DFT results

GGA-PBEsol gives caesium hexafluorosilicate [Fm-3m, #225] (-1% uniaxial deformation along [111]) (remark: without LO-TO splitting) a maximum zone-center phonon frequency (no LO-TO splitting) of 703 cm^-1. Experiment gives unstrained Cs2SiF6 (Fm-3m) a highest zone-centre phonon of 723 cm⁻¹ (powder, infrared absorption in Nujol mull). vdW-DF-cx gives CaCdO2 [P4/mmm, #123] (remark: without LO-TO splitting) a maximum zone-center phonon frequency (no LO-TO splitting) of 602 cm^-1.